{"compound": "Hf2MnIr", "space_group": "Fm-3m", "system": "pH: 7", "method": "a Pourbaix diagram (r2SCAN, with tabulated energies of ions and oxides)", "thermodynamic driving force for aqueous decomposition at pH 7 and a potential of 1.23 V [eV atom⁻¹]": 6.74, "mole fraction of constituent elements other than O and H leached or evolved as gas at 1.23 V, pH 7 [%]": 0.00, "volume of oxygen-bearing solid decomposition products relative to the original volume at 1.23 V and pH 7": 2.0}
{"compound": "Y2NiS", "space_group": "Cmcm", "system": "pH: 7", "method": "a Pourbaix diagram (r2SCAN, with tabulated energies of ions and oxides)", "thermodynamic driving force for aqueous decomposition at pH 7 and a potential of 1.23 V [eV atom⁻¹]": 5.86, "mole fraction of constituent elements other than O and H leached or evolved as gas at 1.23 V, pH 7 [%]": 100, "volume of oxygen-bearing solid decomposition products relative to the original volume at 1.23 V and pH 7": 0.0}
{"compound": "Ba5Ga6O14", "space_group": "Cmc21, orthorhombic", "system": "pH: 7", "method": "a Pourbaix diagram (r2SCAN, with tabulated energies of ions and oxides)", "thermodynamic driving force for aqueous decomposition at pH 7 and a potential of 1.23 V [eV atom⁻¹]": 0.34, "mole fraction of constituent elements other than O and H leached or evolved as gas at 1.23 V, pH 7 [%]": 46, "volume of oxygen-bearing solid decomposition products relative to the original volume at 1.23 V and pH 7": 0.4}
{"compound": "Zr4InN2", "space_group": "Cmcm, orthorhombic", "system": "pH: 7", "method": "a Pourbaix diagram (r2SCAN, with tabulated energies of ions and oxides)", "thermodynamic driving force for aqueous decomposition at pH 7 and a potential of 1.23 V [eV atom⁻¹]": 5.93, "mole fraction of constituent elements other than O and H leached or evolved as gas at 1.23 V, pH 7 [%]": 29, "volume of oxygen-bearing solid decomposition products relative to the original volume at 1.23 V and pH 7": 1.8}
{"compound": "rutile tin dioxide", "system": "pH: 7", "method": "a Pourbaix diagram (r2SCAN, with tabulated energies of ions and oxides)", "thermodynamic driving force for aqueous decomposition at pH 7 and a potential of 1.23 V [eV atom⁻¹]": 0.00, "mole fraction of constituent elements other than O and H leached or evolved as gas at 1.23 V, pH 7 [%]": 0.00, "volume of oxygen-bearing solid decomposition products relative to the original volume at 1.23 V and pH 7": 0.0}
{"compound": "InAlN2", "space_group": "Pmc21, orthorhombic", "system": "pH: 7", "method": "a Pourbaix diagram (r2SCAN, with tabulated energies of ions and oxides)", "thermodynamic driving force for aqueous decomposition at pH 7 and a potential of 1.23 V [eV atom⁻¹]": 2.89, "mole fraction of constituent elements other than O and H leached or evolved as gas at 1.23 V, pH 7 [%]": 50, "volume of oxygen-bearing solid decomposition products relative to the original volume at 1.23 V and pH 7": 2.2}
{"compound": "Nb3SeI3Br4", "space_group": "P3m1, trigonal", "system": "pH: 7", "method": "a Pourbaix diagram", "thermodynamic driving force for aqueous decomposition at pH 7 and a potential of 1.23 V [eV atom⁻¹]": 2.32, "mole fraction of constituent elements other than O and H leached or evolved as gas at 1.23 V, pH 7 [%]": 73, "volume of oxygen-bearing solid decomposition products relative to the original volume at 1.23 V and pH 7": 0.4}
{"compound": "LaPt5Si3", "space_group": "Cmcm, orthorhombic", "system": "pH: 7", "method": "a Pourbaix diagram (r2SCAN, with tabulated energies of ions and oxides)", "thermodynamic driving force for aqueous decomposition at pH 7 and a potential of 1.23 V [eV atom⁻¹]": 3.64, "mole fraction of constituent elements other than O and H leached or evolved as gas at 1.23 V, pH 7 [%]": 44, "volume of oxygen-bearing solid decomposition products relative to the original volume at 1.23 V and pH 7": 1.0}
{"compound": "LaMgSn2", "space_group": "I-42m, tetragonal", "system": "pH: 7", "method": "a Pourbaix diagram (r2SCAN, with tabulated energies of ions and oxides)", "thermodynamic driving force for aqueous decomposition at pH 7 and a potential of 1.23 V [eV atom⁻¹]": 6.20, "mole fraction of constituent elements other than O and H leached or evolved as gas at 1.23 V, pH 7 [%]": 50, "volume of oxygen-bearing solid decomposition products relative to the original volume at 1.23 V and pH 7": 0.7}
{"compound": "ScAl7Ta16O48", "space_group": "Fmmm", "system": "pH: 7", "method": "a Pourbaix diagram (r2SCAN, with tabulated energies of ions and oxides)", "thermodynamic driving force for aqueous decomposition at pH 7 and a potential of 1.23 V [eV atom⁻¹]": 0.26, "mole fraction of constituent elements other than O and H leached or evolved as gas at 1.23 V, pH 7 [%]": 0.00, "volume of oxygen-bearing solid decomposition products relative to the original volume at 1.23 V and pH 7": 1.1}
{"compound": "HgCd5O6", "space_group": "C2/m", "system": "pH: 7", "method": "a Pourbaix diagram (r2SCAN, with tabulated energies of ions and oxides)", "thermodynamic driving force for aqueous decomposition at pH 7 and a potential of 1.23 V [eV atom⁻¹]": 0.22, "mole fraction of constituent elements other than O and H leached or evolved as gas at 1.23 V, pH 7 [%]": 100, "volume of oxygen-bearing solid decomposition products relative to the original volume at 1.23 V and pH 7": 0.0}
{"compound": "ScFeB4", "space_group": "Pbam, orthorhombic", "system": "pH: 7", "method": "a Pourbaix diagram (r2SCAN, with tabulated energies of ions and oxides)", "thermodynamic driving force for aqueous decomposition at pH 7 and a potential of 1.23 V [eV atom⁻¹]": 6.05, "mole fraction of constituent elements other than O and H leached or evolved as gas at 1.23 V, pH 7 [%]": 67, "volume of oxygen-bearing solid decomposition products relative to the original volume at 1.23 V and pH 7": 1.1}
{"compound": "YZrNi8B2", "space_group": "P6/mmm, hexagonal", "system": "pH: 7", "method": "a Pourbaix diagram (r2SCAN, with tabulated energies of ions and oxides)", "thermodynamic driving force for aqueous decomposition at pH 7 and a potential of 1.23 V [eV atom⁻¹]": 4.03, "mole fraction of constituent elements other than O and H leached or evolved as gas at 1.23 V, pH 7 [%]": 92, "volume of oxygen-bearing solid decomposition products relative to the original volume at 1.23 V and pH 7": 0.2}
{"compound": "GeSi2As3", "space_group": "C2/m", "system": "pH: 7", "method": "a Pourbaix diagram (r2SCAN+D4, with tabulated energies of ions and oxides)", "thermodynamic driving force for aqueous decomposition at pH 7 and a potential of 1.23 V [eV atom⁻¹]": 6.36, "mole fraction of constituent elements other than O and H leached or evolved as gas at 1.23 V, pH 7 [%]": 100, "volume of oxygen-bearing solid decomposition products relative to the original volume at 1.23 V and pH 7": 0.0}
{"compound": "La3SbO3", "space_group": "C2/m", "system": "pH: 7", "method": "a Pourbaix diagram (r2SCAN, with tabulated energies of ions and oxides)", "thermodynamic driving force for aqueous decomposition at pH 7 and a potential of 1.23 V [eV atom⁻¹]": 1.93, "mole fraction of constituent elements other than O and H leached or evolved as gas at 1.23 V, pH 7 [%]": 100, "volume of oxygen-bearing solid decomposition products relative to the original volume at 1.23 V and pH 7": 0.0}
{"compound": "Sc7Mo12TcO48", "space_group": "P1, triclinic", "system": "pH: 7", "method": "a Pourbaix diagram (r2SCAN, with tabulated energies of ions and oxides)", "thermodynamic driving force for aqueous decomposition at pH 7 and a potential of 1.23 V [eV atom⁻¹]": 0.07, "mole fraction of constituent elements other than O and H leached or evolved as gas at 1.23 V, pH 7 [%]": 65, "volume of oxygen-bearing solid decomposition products relative to the original volume at 1.23 V and pH 7": 0.2}
{"compound": "AlHf4N3", "space_group": "P63/mmc", "system": "pH: 7", "method": "a Pourbaix diagram (r2SCAN, with tabulated energies of ions and oxides)", "thermodynamic driving force for aqueous decomposition at pH 7 and a potential of 1.23 V [eV atom⁻¹]": 5.51, "mole fraction of constituent elements other than O and H leached or evolved as gas at 1.23 V, pH 7 [%]": 38, "volume of oxygen-bearing solid decomposition products relative to the original volume at 1.23 V and pH 7": 1.7}
{"compound": "Ti4Ge3Si", "space_group": "P21/m, monoclinic", "system": "pH: 7", "method": "a Pourbaix diagram (r2SCAN, with tabulated energies of ions and oxides)", "thermodynamic driving force for aqueous decomposition at pH 7 and a potential of 1.23 V [eV atom⁻¹]": 7.12, "mole fraction of constituent elements other than O and H leached or evolved as gas at 1.23 V, pH 7 [%]": 50, "volume of oxygen-bearing solid decomposition products relative to the original volume at 1.23 V and pH 7": 1.0}
{"compound": "FeZr7O16", "space_group": "P1, triclinic", "system": "pH: 7", "method": "a Pourbaix diagram (r2SCAN, with tabulated energies of ions and oxides)", "thermodynamic driving force for aqueous decomposition at pH 7 and a potential of 1.23 V [eV atom⁻¹]": 0.07, "mole fraction of constituent elements other than O and H leached or evolved as gas at 1.23 V, pH 7 [%]": 0.00, "volume of oxygen-bearing solid decomposition products relative to the original volume at 1.23 V and pH 7": 1.0}
{"compound": "inverse trirutile Cr2WO6", "system": "pH: 7", "method": "a Pourbaix diagram (r2SCAN+U, with tabulated energies of ions and oxides)", "thermodynamic driving force for aqueous decomposition at pH 7 and a potential of 1.23 V [eV atom⁻¹]": 0.20, "mole fraction of constituent elements other than O and H leached or evolved as gas at 1.23 V, pH 7 [%]": 100, "volume of oxygen-bearing solid decomposition products relative to the original volume at 1.23 V and pH 7": 0.0}
{"compound": "Nb3SiC", "space_group": "Cmcm, orthorhombic", "system": "pH: 7", "method": "a Pourbaix diagram (r2SCAN, with tabulated energies of ions and oxides)", "thermodynamic driving force for aqueous decomposition at pH 7 and a potential of 1.23 V [eV atom⁻¹]": 7.46, "mole fraction of constituent elements other than O and H leached or evolved as gas at 1.23 V, pH 7 [%]": 40, "volume of oxygen-bearing solid decomposition products relative to the original volume at 1.23 V and pH 7": 1.8}
{"compound": "Zn2Sn2Sb3P", "space_group": "C2, monoclinic", "system": "pH: 7", "method": "a Pourbaix diagram (r2SCAN+rVV10, with tabulated energies of ions and oxides)", "thermodynamic driving force for aqueous decomposition at pH 7 and a potential of 1.23 V [eV atom⁻¹]": 5.03, "mole fraction of constituent elements other than O and H leached or evolved as gas at 1.23 V, pH 7 [%]": 8, "volume of oxygen-bearing solid decomposition products relative to the original volume at 1.23 V and pH 7": 1.2}
{"compound": "Ca4AsCl5", "space_group": "C2/m, monoclinic", "system": "pH: 7", "method": "a Pourbaix diagram (r2SCAN, with tabulated energies of ions and oxides)", "thermodynamic driving force for aqueous decomposition at pH 7 and a potential of 1.23 V [eV atom⁻¹]": 1.75, "mole fraction of constituent elements other than O and H leached or evolved as gas at 1.23 V, pH 7 [%]": 100, "volume of oxygen-bearing solid decomposition products relative to the original volume at 1.23 V and pH 7": 0.0}
{"compound": "Sc6FeSb2", "space_group": "P-62m, hexagonal", "system": "pH: 7", "method": "a Pourbaix diagram (r2SCAN, with tabulated energies of ions and oxides)", "thermodynamic driving force for aqueous decomposition at pH 7 and a potential of 1.23 V [eV atom⁻¹]": 7.25, "mole fraction of constituent elements other than O and H leached or evolved as gas at 1.23 V, pH 7 [%]": 0.00, "volume of oxygen-bearing solid decomposition products relative to the original volume at 1.23 V and pH 7": 1.4}